Computed values

beta-magnesium silicide by DFT (PBEsol) -> volume 21.1 A^3/atom; vs experimental value: volume = 21.34 Å³/atom (diffraction)
antifluorite potassium telluride by DFT (PBE) -> volume 46.5 A^3/atom; vs experimental value: volume = 45.15 Å³/atom (diffraction)
C15 LaRu2 (space group Fd-3m) by AM05 -> volume 18.2 A^3/atom; vs experimental value: volume = 19.05 Å³/atom (diffraction)
matlockite-type barium fluorochloride (space group P4/nmm) by HSEsol -> volume 22.5 A^3/atom; vs experimental value: volume = 23.25 Å³/atom (diffraction)
rocksalt thorium monosulfide by DFT (r2SCAN) -> volume 23.4 A^3/atom; vs experimental value: volume = 22.80 Å³/atom (diffraction)
Zr5Sn3 (space group P6_3/mcm) by revPBE+D3 -> volume 21.8 A^3/atom
zinc-blende GaSb (space group F-43m) by OFR2 -> volume 28.2 A^3/atom
BiCdO2Cl (space group P21/m) by r2SCAN0 -> volume 18.7 A^3/atom; vs experimental value: volume = 18.65 Å³/atom (293 K, diffraction)
alpha-sodium tetraborate by vdW-DF-cx -> volume 11.4 A^3/atom; vs experimental value: volume = 11.34 Å³/atom (298 K, diffraction)
BaV2O5(SeO3) (space group Pnma) by B3LYP -> volume 15.1 A^3/atom; vs experimental value: volume = 14.02 Å³/atom (296 K, diffraction)
α-silver orthovanadate by DFT (PBEsol) -> volume 14.0 A^3/atom; vs experimental value: volume = 14.58 Å³/atom (100 K, diffraction)
cubic BaZrO3 (space group Pm-3m) by DFT (PBEsol) -> volume 14.6 A^3/atom; vs experimental value: volume = 14.73 Å³/atom (diffraction)
sodium trihydrogen selenite (NaH3Se2O6) (space group P2_1/c) by vdW-DF3-opt2 -> volume 11.6 A^3/atom
Ti2GeC MAX phase by r2SCAN+rVV10 -> volume 13.2 A^3/atom
aluminum oxychloride (AlOCl) (space group Pmmn) by r2SCAN+D3 -> volume 14.7 A^3/atom; vs experimental value: volume = 16.71 Å³/atom (diffraction)
hexagonal tungsten carbide by PET-OMATPES (a learned potential that was trained on r2SCAN), at its own relaxed structure and not DFT's -> volume 10.5 A^3/atom; vs experimental value: volume = 10.32 Å³/atom (diffraction)
wolframite-type MnMoO4 (space group P2/c) by DFT (LDA) -> volume 9.5 A^3/atom; vs experimental value: MnMoO4 (C2/m): volume = 14.23 Å³/atom (diffraction)
CeNiC2 (space group Amm2) by DFT (PBEsol) -> volume 12.6 A^3/atom
monoclinic gallium oxide by PET-OMATPES (a learned potential that was trained on r2SCAN), at its own relaxed structure and not DFT's -> volume 10.6 A^3/atom; vs experimental value: volume = 10.44 Å³/atom (273 K, diffraction)
CsHoZnTe3 (space group Cmcm) by DFT (r2SCAN) -> volume 36.6 A^3/atom; vs experimental value: volume = 35.31 Å³/atom (153 K, diffraction)
holmium diboride (HoB2) (space group P6/mmm) by DFT (PBE) -> volume 11.9 A^3/atom; vs experimental value: volume = 11.85 Å³/atom (diffraction)
CaC2-type gadolinium dicarbide by B3LYP -> volume 15.0 A^3/atom
C15 ScAl2 (space group Fd-3m) by revTPSS -> volume 17.9 A^3/atom
copper metaborate (CuB2O4) (space group I-42d) by revPBE -> volume 9.3 A^3/atom; vs experimental value: volume = 8.82 Å³/atom (diffraction)
Magnéli phase V5O9 by vdW-DF2 -> volume 10.7 A^3/atom; vs experimental value: volume = 10.00 Å³/atom (diffraction)
CsTi3Bi5 (space group P6/mmm) by r2SCAN+D3 -> volume 30.1 A^3/atom
stannite-type copper cobalt tin sulfide by revPBE -> volume 20.2 A^3/atom; vs experimental value: volume = 19.63 Å³/atom (diffraction)
BaFe2Se3 (space group Pnma) by PBE0 -> volume 26.0 A^3/atom; vs experimental value: volume = 24.50 Å³/atom (5 K, diffraction)
Mn3Sn (space group P6_3/mmc) by DFT (PBEsol) -> volume 13.3 A^3/atom; vs experimental value: volume = 15.77 Å³/atom (diffraction)
vacancy-ordered double perovskite cesium hexabromostannate (space group Fm-3m) by PBE0 -> volume 38.4 A^3/atom
Sc3CrO6 (space group R-3) by HSEsol -> volume 11.0 A^3/atom
TlAsSe2 (space group P2_1/c) by vdW-DF3-opt2 -> volume 27.3 A^3/atom; vs experimental value: volume = 27.29 Å³/atom (293 K, diffraction)